DFT results

formula	space group	case	experiment	functional	calculated band gap [eV]
PdNi<sub>7</sub>Si<sub>4</sub>	I-42m	-	-	HSE12	0.0
AlCaSbO	P6<sub>3</sub>mc	-	-	HSE	2.0
SrIn2O4	Pnma	+2.4% uniaxial strain along [001], other dimensions held	unstrained SrIn2O4 (tunnel structure, Pnma): band gap = 3.6 eV	HSE	3.4
NiS	R-3m	-	NiS (hexagonal NiAs-type, low-temperature phase, P63/mmc): band gap = 0.15 eV (single crystal, optical reflectivity)	HSEsol	0.0
Ge<sub>4</sub>Sn<sub>2</sub>SeTe<sub>5</sub>	P3m1	-	-	HSE	0.6
ordered ZnS<sub>0.5</sub>Te<sub>0.5</sub>	P3m1	ε_[0001] = -1.5%, uniaxial	unstrained ZnS0.5Te0.5 (alloy): band gap = 2.36 eV	sX-LDA	1.0
CdAl2O4	P-42m	on the lattice of CdGa2O4	-	TASK	3.9
Al<sub>3</sub>OsMn<sub>2</sub>	P4/mmm	-	-	HSE	0.0
TiSn<sub>4</sub>S<sub>4</sub>Se<sub>6</sub>	P3m1	under an applied pressure of 1 GPa	-	HSE06+D3(BJ)	0.8
ordered ZnS<sub>0.25</sub>Te<sub>0.75</sub>	R3m	-	-	PBE0	2.0
AlInSSe	Pm	-	-	HSE06+D3	2.1
Sn3Pb3Si2	P3m1	-	-	HSE	0.0